Simulation summary

Task: estimate the r²SCAN+rVV10 result for trigonal Li₂Ag₄Te₃ [P3̄m1].
Answer: total magnetic moment per atom 0.00 μB per atom

Q: What does Boltzmann equation in r²SCAN give for LuMgCrO4 [Imma] (temperature: 300) (remark: without scattering by spins)?
A: The Tr(κ_L)/3 at room temperature from DFT (r2SCAN) and the Boltzmann transport equation is 17.97 W/m·K, the smallest principal value of the lattice thermal conductivity tensor at room temperature calculated with the r²SCAN functional is 17.0 W/m·K and the max/min LTC anisotropy at room temperature (DFT-r2SCAN + BTE) is 1.11.

Task: estimate the r2SCAN result for monoclinic K₂LiAsO₄ [P2₁].
Answer: B_0 42 GPa

Task: estimate the HSE06 result for tetragonal ordered Cd₀.₅Zn₀.₅I₂ [I4₁cd].
Answer: theoretical direct band gap 3.64 eV

Q: What does r2SCAN give for tetragonal Mn₈FeGe₇N₁₆ [P4̄]?
A: The formation enthalpy is -0.39 eV atom⁻¹.

Q: What does r²SCAN, intrinsic part, bands filled at 300 K give for monoclinic TiW [C2/m] (remark: without its moments)?
A: The unconventional spin Hall conductivity (r²SCAN, spin polarisation along the spin flow) is 272 ħ/e S/cm and the σ_SH (r2SCAN) is -383 ħ/e S/cm.

Task: estimate the r2SCAN result for the (211) surface of Ca3AlN [Pm-3m].
Answer: surface energy 0.71 J m⁻²

Task: estimate the r2SCAN result for rhombohedral Os₄AlSi₃ (101̄4) [R3].
Answer: surface energy 2.60 J m⁻²

Q: What does evGW0 from r²SCAN give for GaN?
A: The smallest direct gap from eigenvalue self-consistent GW0 is 3.65 eV.
In the lab, it shows a band gap of 3.34 eV.

Q: What does r2SCAN give for HfAl4C4 [R3m]?
A: The shear modulus G is 82 GPa and the Young's modulus of elasticity is 215 GPa.

Q: What does Boltzmann equation in r²SCAN give for rhombohedral Li₃Al₄AsS₆ [R3] (temperature: 300)?
A: The Tr(κ_L)/3 at room temperature from DFT (r2SCAN) and the Boltzmann transport equation is 19.28 W/m·K, the smallest principal value of the lattice thermal conductivity tensor at room temperature calculated with the r²SCAN functional is 19.1 W/m·K, the max/min LTC anisotropy at room temperature (DFT-r2SCAN + BTE) is 1.02, the mean ratio of phonon line width to phonon frequency at room temperature (DFT-BTE, r2SCAN) is 0.74 % and the off-diagonal share of the lattice thermal conductivity at room temperature from r2SCAN Boltzmann transport is 0.73 %.

Q: What does r2SCAN give for tetragonal BaOs₂B₂ [I4/mmm]?
A: The B_0 is 101 GPa.